{"formula": "TaVCSi", "sg": "R3m", "xc": "SevenNet-l3i5 (machine-learned potential)", "elastic constant C44 [GPa]": 74.73, "Poisson's ratio (Hill average)": 0.350, "longitudinal speed of sound in a polycrystal [km/s]": 5.542, "transverse speed of sound in a polycrystal [km/s]": 2.659, "elastic Debye temperature [K]": 382.1}
{"formula": "Zr3HfO8", "sg": "P-4m2", "case": "+3% biaxial strain in the (110) plane", "xc": "SevenNet-0 (machine-learned potential)", "volume [Å³/atom]": 12.2}
{"formula": "Ti2HfBaO7", "sg": "Imma", "case": "at 16 GPa", "xc": "HSE06", "calculated band gap [eV]": 4.24}
{"formula": "SrCa3Zn2N4", "sg": "Amm2", "xc": "PBE0@PBE", "calculated band gap [eV]": 2.41}
{"formula": "Hf2SSe3", "sg": "P3m1", "case": "-1% equibiaxial strain in (0001)", "xc": "r²SCAN+rVV10", "energy relative to the unstrained cell [meV/atom]": 2.595, "mean in-plane stress, positive in tension [GPa]": -1.638}
{"formula": "MoW5NbTa", "sg": "R3m", "case": "-1.6% equibiaxial strain in (0001)", "xc": "PBEsol", "remark": "doubtful", "density of states within about 0.2 eV of the Fermi level [states/eV per atom]": 0.389}
{"formula": "Pd2CoFe", "sg": "Fm-3m", "xc": "PET-OMat-S (machine-learned potential)", "remark": "doubtful: the cell is unstable against strain in DFT", "elastic constant C11 [GPa]": 108.3, "elastic constant C12 [GPa]": 200.1, "elastic constant C44 [GPa]": 90.38}
{"formula": "BiTlTeSe", "sg": "C2/m", "xc": "PBE", "mean electron mass [m_e]": 0.11}
{"formula": "zincblende SiSn", "xc": "PBE0@PBE", "calculated band gap [eV]": 1.68}
{"formula": "Al3GaAs4", "sg": "Amm2", "case": "+1.2% equibiaxial strain in (100)", "experiment": "unstrained Ga0.25Al0.75As (alloy, F-43m): band gap = 2.0 eV (300 K, indirect, Schottky barrier photoresponse)", "xc": "GW (G0W0 from PBE)", "calculated band gap [eV]": 1.76}
{"formula": "WAsI", "sg": "P-6m2", "xc": "r2SCAN", "density of states within about 0.2 eV of the Fermi level [states/eV per atom]": 0.920}
{"formula": "Cr3Nb2Ti3N8", "sg": "Pm", "case": "+3.6% equibiaxial strain in (010)", "xc": "PBEsol", "longest distance from Ti to its first shell of neighbours [Å]": 2.278, "strain normal to the (010) plane [%]": -2.391}
{"formula": "AuNi2Mn", "sg": "Pmm2", "xc": "LDA (VWN)", "net moment [μB/atom]": 1.15}
{"formula": "BaMnAsCl", "sg": "Cm", "case": "+1.2% biaxial strain in the (001) plane", "xc": "rev-vdW-DF2", "volume [Å³/atom]": 29.3}
{"formula": "GaSc3N4", "sg": "P4/mmm", "xc": "PBE", "lowest optical phonon at the zone centre (negative if imaginary) [cm⁻¹]": -60.28}
{"formula": "CuInO", "sg": "P4_322", "xc": "MACE-MPA-0 (machine-learned potential)", "remark": "without LO-TO splitting", "top optical phonon [cm-1]": 499}
{"formula": "zincblende SiGe", "case": "+1.6% equibiaxial strain in (001)", "experiment": "Si0.5Ge0.5 (alloy, amorphous): optical gap = 1.43 eV (film, hydrogenated a-Si,Ge:H, about 50 at.% Ge, magnetron sputtered, Tauc plot)", "xc": "GW (G0W0 from PBE)", "calculated band gap [eV]": 0.74}
{"formula": "TlSe-type thallium indium telluride", "xc": "r2SCAN", "energy of formation [eV/atom]": -0.49}
{"formula": "SnSi4Ge5", "sg": "I-4m2", "case": "-3.6% equibiaxial strain in (001)", "xc": "GFN1-xTB (tight binding)", "energy relative to the unstrained cell [meV/atom]": 21.89, "mean in-plane stress, positive in tension [GPa]": -4.190}
{"formula": "Hg3SO6", "sg": "P3121", "case": "-1.2% biaxial strain in the (0001) plane", "experiment": "unstrained Hg3SO6 (P31): volume = 14.37 Å³/atom (diffraction)", "xc": "r²SCAN+D3(BJ)", "volume [Å³/atom]": 14.4}
{"formula": "WZr2TaSi4", "sg": "Pmmm", "xc": "PET-OMAD-S (machine-learned potential)", "lowest optical phonon at the zone centre (negative if imaginary) [cm⁻¹]": -99.43}
{"formula": "TiZrBa2O6", "sg": "P4/mmm", "case": "at 6 GPa", "xc": "PBEsol", "mean electron mass [m_e]": 0.65}
{"formula": "hexagonal Na3Sb", "sg": "P63/mmc", "case": "+0.75% biaxial strain in the (0001) plane", "experiment": "unstrained Na3Sb (P63/mmc): volume = 29.48 Å³/atom (diffraction)", "xc": "PBE+D3(BJ)", "volume [Å³/atom]": 28.3}
{"formula": "Hf3ZrS8", "sg": "C2/m", "xc": "PBE+D3(BJ)", "remark": "doubtful", "mean electron mass [m_e]": 0.55}
{"formula": "Sn2Ir", "sg": "Fm-3m", "case": "at 1 GPa", "xc": "PW91", "remark": "without LO-TO splitting", "top optical phonon [cm-1]": 146}
{"formula": "AgPO2", "sg": "P4mm", "xc": "PBE+D3(BJ)", "density [g/cm³]": 5.822, "mean distance to the nearest neighbour [Å]": 1.943, "lattice constant a [Å]": 3.243, "lattice constant c [Å]": 4.634, "mean distance from the P site to its 4 nearest neighbours [Å]": 1.752}
{"formula": "HfW2CN2", "sg": "P3m1", "xc": "r2SCAN", "volume [Å³/atom]": 10.8}
{"formula": "VMoSe4", "sg": "P-6m2", "xc": "rev-vdW-DF2", "lattice constant a [Å]": 3.311, "lattice constant c [Å]": 12.81, "density [g/cm³]": 6.319, "mean distance to the nearest neighbour [Å]": 2.516}
{"formula": "Al3BN4", "sg": "Pm", "xc": "GW (G0W0 from PBEsol)", "calculated band gap [eV]": 5.78}
{"formula": "CoZn", "sg": "P6/mmm", "case": "no spin", "xc": "PBE", "calculated band gap [eV]": 0.00}
{"formula": "W3Ta2CN4", "sg": "Cm", "xc": "PBE", "density of states within about 0.2 eV of the Fermi level [states/eV per atom]": 0.352}
{"formula": "Al2LuLaO6", "sg": "P-3m1", "case": "at 5 GPa", "xc": "PBE", "calculated smallest direct gap [eV]": 4.059}